First-principles data

Calculations on GaCo2Fe [Fm-3m, No. 225] (+1.6% biaxial strain parallel to (001)) with PET-OMat-S (machine-learned potential) yield an atomic volume of 12 Å^3/atom. In experiments on unstrained GaCo2Fe (Fm-3m), the volume is 11.80 Å³/atom (diffraction). Calculations on Na2ScInBr6 [R3] with HSEsol+SOC yield a calculated VBM–CBM gap of 3.3 eV.